DFT results

| Formula | Symmetry | Case | Functional | Remark | Result | expt. |
|---|---|---|---|---|---|---|
| TiV2WN4 | P3m1 | - | DFT (r2SCAN) | doubtful | ρab (phonon-limited, 300 K) 29.88 micro-ohm cm; 300 K lattice-scattering resistivity along c 2836 micro-ohm cm; electron-phonon interaction constant lambda 0.192; mean free path of electrons at 300 K 7.953 nm | - |
| Sc2Hf3N4 | P-3m1, #164 | - | DFT (r2SCAN) | - | ρab (phonon-limited, 300 K) 57.66 micro-ohm cm; 300 K lattice-scattering resistivity along c 50.33 micro-ohm cm; electron-phonon interaction constant lambda 0.479; mean free path of electrons at 300 K 4.509 nm | - |
| ZrWGeSi3 | P4mm | on the lattice of TaWGeSi3 | DFT (PBEsol) | - | ρab (phonon-limited, 300 K) 20.13 micro-ohm cm; 300 K lattice-scattering resistivity along c 26.94 micro-ohm cm; electron-phonon interaction constant lambda 0.510; mean free path of electrons at 300 K 9.729 nm | - |
| delafossite CoPdO2 | - | - | DFT (r2SCAN) | - | ρab (phonon-limited, 300 K) 3.275 micro-ohm cm; 300 K lattice-scattering resistivity along c 961.2 micro-ohm cm; electron-phonon interaction constant lambda 0.061; mean free path of electrons at 300 K 48.70 nm | resistivity = 2.6 μΩ cm (delafossite, in the basal plane, 300 K, transport), resistivity = 2100 μΩ cm (delafossite, along c, 298 K) |
| SrLaAg2As2 | P-3m1, #164 | - | DFT (r2SCAN) | - | ρab (phonon-limited, 300 K) 66.72 micro-ohm cm; 300 K lattice-scattering resistivity along c 309.7 micro-ohm cm; electron-phonon interaction constant lambda 0.472; mean free path of electrons at 300 K 3.682 nm | - |
| BaSrZn2 | P4/mmm | - | DFT (r2SCAN) | - | ρab (phonon-limited, 300 K) 28.37 micro-ohm cm; 300 K lattice-scattering resistivity along c 39.68 micro-ohm cm; electron-phonon interaction constant lambda 0.476; mean free path of electrons at 300 K 5.518 nm | - |
| YCu4Zn2 | I4/mmm, #139 | - | DFT (r2SCAN) | - | ρab (phonon-limited, 300 K) 15.08 micro-ohm cm; 300 K lattice-scattering resistivity along c 15.84 micro-ohm cm; electron-phonon interaction constant lambda 0.424; mean free path of electrons at 300 K 7.518 nm | - |
| BaSrCu | I4mm | - | DFT (r2SCAN) | - | ρab (phonon-limited, 300 K) 49.95 micro-ohm cm; 300 K lattice-scattering resistivity along c 46.50 micro-ohm cm; electron-phonon interaction constant lambda 0.504; mean free path of electrons at 300 K 4.508 nm | - |
| V2PdN | R3m, #160 | - | DFT (r2SCAN) | - | ρab (phonon-limited, 300 K) 23.51 micro-ohm cm; 300 K lattice-scattering resistivity along c 44.56 micro-ohm cm; electron-phonon interaction constant lambda 0.372; mean free path of electrons at 300 K 4.853 nm | - |
| Sc2SiTe | R3m, #160 | - | DFT (r2SCAN) | doubtful | ρab (phonon-limited, 300 K) 36.45 micro-ohm cm; 300 K lattice-scattering resistivity along c 33.38 micro-ohm cm; electron-phonon interaction constant lambda 0.124; mean free path of electrons at 300 K 17.44 nm | - |
| Rh3Pt | I4/mmm | - | DFT (PBEsol) | - | ρab (phonon-limited, 300 K) 5.486 micro-ohm cm; 300 K lattice-scattering resistivity along c 6.137 micro-ohm cm; electron-phonon interaction constant lambda 0.374; mean free path of electrons at 300 K 7.106 nm | - |
| YTiHfIr2 | I-4m2, #119 | at the lattice parameters of YTiNbIr2 | DFT (r2SCAN) | - | ρab (phonon-limited, 300 K) 45.48 micro-ohm cm; 300 K lattice-scattering resistivity along c 40.50 micro-ohm cm; electron-phonon interaction constant lambda 0.387; mean free path of electrons at 300 K 4.178 nm | - |
| Pd2In | R3m, #160 | - | DFT (r2SCAN) | - | ρab (phonon-limited, 300 K) 9.264 micro-ohm cm; 300 K lattice-scattering resistivity along c 10.83 micro-ohm cm; electron-phonon interaction constant lambda 0.311; mean free path of electrons at 300 K 12.07 nm | - |
| RhPd3 | I4/mmm, #139 | at the lattice parameters of RhCu3 | DFT (r2SCAN) | - | ρab (phonon-limited, 300 K) 6.465 micro-ohm cm; 300 K lattice-scattering resistivity along c 9.406 micro-ohm cm; electron-phonon interaction constant lambda 0.318; mean free path of electrons at 300 K 8.587 nm | - |
| NiRh2Zn3 | P4/mmm, #123 | - | DFT (r2SCAN) | - | ρab (phonon-limited, 300 K) 5.155 micro-ohm cm; 300 K lattice-scattering resistivity along c 7.320 micro-ohm cm; electron-phonon interaction constant lambda 0.138; mean free path of electrons at 300 K 19.70 nm | - |
| CaNi2Si | P6_3/mmc, #194 | - | DFT (PBEsol) | - | ρab (phonon-limited, 300 K) 8.084 micro-ohm cm; 300 K lattice-scattering resistivity along c 43.06 micro-ohm cm; electron-phonon interaction constant lambda 0.324; mean free path of electrons at 300 K 9.297 nm | - |
| CaMgPtGe2 | I-4m2, #119 | - | DFT (r2SCAN) | - | ρab (phonon-limited, 300 K) 13.70 micro-ohm cm; 300 K lattice-scattering resistivity along c 17.71 micro-ohm cm; electron-phonon interaction constant lambda 0.243; mean free path of electrons at 300 K 13.68 nm | - |
| ScRhCu2 | I4/mmm, #139 | - | DFT (r2SCAN) | - | ρab (phonon-limited, 300 K) 12.58 micro-ohm cm; 300 K lattice-scattering resistivity along c 10.72 micro-ohm cm; electron-phonon interaction constant lambda 0.164; mean free path of electrons at 300 K 18.45 nm | - |
| BaCuAl2 | R-3m, #166 | at the lattice parameters of BaPtAl2 | DFT (r2SCAN) | - | ρab (phonon-limited, 300 K) 26.59 micro-ohm cm; 300 K lattice-scattering resistivity along c 69.43 micro-ohm cm; electron-phonon interaction constant lambda 0.708; mean free path of electrons at 300 K 5.789 nm | - |
| LaPtNiSi | R3m | on the lattice of LaPtNiAl | DFT (r2SCAN) | - | ρab (phonon-limited, 300 K) 13.91 micro-ohm cm; 300 K lattice-scattering resistivity along c 53.93 micro-ohm cm; electron-phonon interaction constant lambda 0.400; mean free path of electrons at 300 K 7.332 nm | - |
| ZrIn2Al | I4/mmm, #139 | at the lattice parameters of ZrIn2Ga | DFT (PBEsol) | - | ρab (phonon-limited, 300 K) 10.55 micro-ohm cm; 300 K lattice-scattering resistivity along c 11.69 micro-ohm cm; electron-phonon interaction constant lambda 0.188; mean free path of electrons at 300 K 17.04 nm | - |
| BaMgAu2Ga2 | P-3m1 | - | DFT (r2SCAN) | - | ρab (phonon-limited, 300 K) 13.70 micro-ohm cm; electron-phonon interaction constant lambda 0.475; mean free path of electrons at 300 K 8.079 nm | - |
| Ta4NbVC3 | P3m1, #156 | - | DFT (r2SCAN) | - | ρab (phonon-limited, 300 K) 23.85 micro-ohm cm; 300 K lattice-scattering resistivity along c 22.96 micro-ohm cm; electron-phonon interaction constant lambda 0.226; mean free path of electrons at 300 K 12.99 nm | - |
| Sr2Al3Ge | R-3m | on the lattice of Sr2Al3Sn | DFT (PBEsol) | - | ρab (phonon-limited, 300 K) 33.17 micro-ohm cm; 300 K lattice-scattering resistivity along c 34.47 micro-ohm cm; electron-phonon interaction constant lambda 0.657; mean free path of electrons at 300 K 5.192 nm | - |